Simulation summary

- MgZrPd in P31m, neutral Mg vacancy, 27-atom cell: DFT (PBEsol) density of states within about 0.4 eV of the Fermi level 0.787 states/eV per atom
- trigonal RbLi₂AcBi₂ in P3̄m1, (112̄0) slab, 4.9 Å film: HSE03 electron affinity 2.35 eV
- Ba2PtCuZn6 in R-3m: DFT-LDA formation energy -0.24 eV/atom
- monoclinic GaNbO₄ in P2/c, (001) slab, 12.4 Å film: MACE-MPA-0 (machine-learned potential) surface energy 0.98 J/m2
- CoPt₅, (110)-oriented film, about 8 Å thick ({100} on the underlying cubic axes): DFT-LDA work function 5.60 eV
- monoclinic SrMg₄In₈ in C2/m, neutral In-on-Mg antisite defect, 26-atom cell: r2SCAN meta-GGA density of states within about 0.4 eV of the Fermi level 0.402 states/eV per atom
- monoclinic FePt in C2/m, (100) slab, 4.3 Å film: vdW-DF2 (remark: doubtful: it includes the strain energy of another functional's geometry) surface energy 1.32 J/m2
- half-Heusler NaCdAs, (110) slab, 4.6 Å film: HISS (remark: doubtful: it includes the strain energy of another functional's geometry) surface energy 0.31 J/m2
- Heusler TiCo₂Al: rMS-RPBEl density of states within about 0.4 eV of the Fermi level 0.351 states/eV per atom, spin polarisation near the Fermi level 95.68 %, largest spin moment on one atom 0.717 μB; vs experiment: ordered moment 0.35 μB (for Co)
- tetragonal Ga₂Se₂Te in I4₁md, Cl replacing Se, 1 in 12: r2SCAN meta-GGA computed widest gap near the Fermi level 1.179 eV, computed gap between filled and empty levels 0.000 eV
- HfAsP in P4/nmm: r2SCAN meta-GGA lattice constant a 3.620 Å, lattice constant c 7.989 Å, density 9.023 g/cm³, mean distance to the nearest neighbour 2.682 Å, shortest distance between two atoms 2.560 Å
- ZnAs2 in P21/c, (001) surface, 11.7 Å film: HSE06 hybrid DFT surface energy 0.63 J/m2
- RuNi4Al5 in P4/mmm: MACE-MPA-0 (machine-learned potential) lowest optical phonon at the zone centre (negative if imaginary) 85.05 cm⁻¹
- tetragonal CaAl₄ in I4/mmm: DFT (PBEsol) density of states within about 0.2 eV of the Fermi level 0.321 states/eV per atom
- CrB-type NiB, F replacing B, 1 in 12: r²SCAN+rVV10 density of states within about 0.4 eV of the Fermi level 0.346 states/eV per atom
- orthorhombic LiSnBr₃ in Cmc2₁, nanosheet, 2 layers: rev-vdW-DF2 ionization energy 6.61 eV
- tetragonal RhPd₈ in I4/mmm: HSEsol density of states within about 0.2 eV of the Fermi level 1.286 states/eV per atom
- tetragonal ScTiSi in P4/nmm: DFT (PBEsol) elastic constant C33 229.7 GPa, elastic constant C44 63.36 GPa, Poisson's ratio (Hill average) 0.288
- rhombohedral LiLa₂FeO₆ in R3̄, Pt replacing Li, 1 in 4: PBEsol+SOC (remark: not the ground state; doubtful: the moment doesn't fit the electron count, so bands are partly filled on this k-mesh) net spin moment of the cell 14.57 μB, largest spin moment on one atom 3.028 μB, largest orbital moment on one atom, in size 0.018 μB
- monoclinic Rh₂Pt₅ in C2/m: DFT (PBEsol) volume 14.6 Å³/atom
- cubic Rb₃CrH₆ in Fm3̄m, (110) slab, 9.3 Å film: HISS largest spin moment on one atom 2.461 μB
- NbTa2NiAl8 in Fmmm: r2SCAN meta-GGA density 6.551 g/cm³, mean distance to the nearest neighbour 2.696 Å, lattice constant a 7.881 Å, lattice constant b 7.890 Å, lattice constant c 23.78 Å, mean distance from Nb to its 12 nearest neighbours 2.798 Å
- monoclinic ZrCl₂I₂ in P2/c, neutral Cu interstitial defect, 30-atom cell, from the pure elements: MACE-MPA-0+D3(BJ) (machine-learned potential) formation energy 0.46 eV
- Zr3Mn8Ga in P3m1, neutral Mn vacancy (next to 6 Mn), 36-atom cell: HSE06 hybrid DFT (remark: doubtful: the cells may be in different spin or electronic states, so their differences needn't come from the stated change) net spin moment of the cell 67.52 μB, largest spin moment on one atom 3.638 μB